Simulation summary

LaH2F (P6/mmm); r2SCAN; calculated widest gap near the Fermi level: 2.819 eV; calculated gap between filled and empty levels: 2.819 eV
(110) NaTlGeF6 surface (F-43m), 8.8 Å slab; PBEsol; mean distance to the nearest neighbour: 1.960 Å; distance between the film's outermost nuclei: 8.452 Å; shortest distance between two atoms: 1.797 Å
(11-20) ordered In0.5Ga0.5P surface (P3m1), 4.0 Å slab; HSE06@PBE; electron affinity: 3.5 eV
cadmium hafnate (CdHfO3) (R3c), (11-20) facet, 8.3 Å slab; PBEsol; mean distance to the nearest neighbour: 2.045 Å; distance between the film's outermost nuclei: 7.306 Å; shortest distance between two atoms: 1.929 Å
chalcopyrite CuGaSe2 (I-42d), (110) surface, 6.0 Å film; PBE; electron affinity: 4.6 eV [experiment: CuGaSe2 (I-42d): electron affinity 4 eV]
(110) thortveitite-type indium disilicate surface, 10.5 Å slab; PBE; surface energy: 0.8 J/m²
ordered Sn0.125Ge0.625Si0.25 (Cm), indium substitutional on germanium (In_Ge) (site 2 of 3), x_In = 20%; PBE; density of states within about 0.4 eV of the Fermi level: 0.322 states/eV per atom
(001) K2NiF4-type barium orthoplumbate surface, 6.6 Å slab; optB88-vdW; electron affinity: 1.8 eV
(100) Cu2NiSn surface (Pmn21), 4.3 Å slab; PBEsol; surface energy: 1.2 J/m²
Mg3CoSi2O8 (Pmc21); PBEsol; largest spin moment on one atom: 2.592 μB
Ge2NI (Pmn21), sheet, 2 layers; rev-vdW-DF2; mean distance to the nearest neighbour: 2.189 Å; height between the outermost atoms: 16.53 Å; mean spacing of the layers: 9.640 Å
SnGeSi4 (C2221); r2SCAN; hole mass (harmonic mean over directions): 0.167 m_e; energy of mixing from GeSi2 and SnSi2 in the I-4m2 structure: 7.934 meV/atom
wurtzite magnesium telluride, neutral magnesium vacancy (V_Mg), 36-atom cell, Te-rich growth conditions; PET-OMat-S (machine-learned potential); defect formation energy: 1.6 eV
PdSb2 (Pa-3), (001) surface, 6.5 Å film; PBEsol; mean distance to the nearest neighbour: 2.561 Å; distance between the film's outermost nuclei: 4.373 Å; shortest distance between two atoms: 2.557 Å
LiCa3MgB3N6 (R-3m); PBEsol; energy of formation: -1.1 eV per atom
Ta2Nb4CN2 (C2); TPSS; density of states within about 0.4 eV of the Fermi level: 0.346 states/eV per atom
nickel disilicide (NiSi2), (111)-cut slab, t ≈ 9 Å, outermost Si atoms replaced with Mo; PBE; calculated band gap: 0.0 eV
CrB-type nickel monoboride, neutral nickel vacancy (V_Ni), 24-atom supercell; PBE; density of states within about 0.4 eV of the Fermi level: 0.343 states/eV per atom
(010) FeNiB2 surface (Pmc21), 11.8 Å slab; PBE (remark: doubtful); surface energy: 2.7 J/m²
(11-20) ordered Sc0.5Al0.5N surface (R3m), 6.5 Å slab; LDA; mean distance to the nearest neighbour: 1.880 Å; distance between the film's outermost nuclei: 5.085 Å; shortest distance between two atoms: 1.806 Å
(11-20) ordered MgS0.5Se0.5 surface (P3m1), 6.2 Å slab; r2SCAN+D3(BJ); calculated smallest direct gap: 3.549 eV
LaOBiS2 (P4/nmm), sheet, 1 layer; PBE+D3(BJ); calculated band gap: 0.9 eV [experiment: bulk LaOBiS2 (tetragonal layered, CeOBiS2 type, P4/nmm): band gap 1.0 eV (powder, diffuse reflectance)]
Mn2Co21B6 (Fm-3m), platinum substitutional on cobalt (Pt_Co) (12-fold site), 1 in every 21 substituted; PBEsol; lattice constant a: 10.33 Å; mean distance from the doped site to its 12 nearest neighbours: 2.511 Å; change in volume per atom: 1.960 %
Ga7As2P2Sb3 (P1); PBEsol (remark: doubtful: the gap is so narrow that the bands may be inverted); mean electron mass: 0.02 electron masses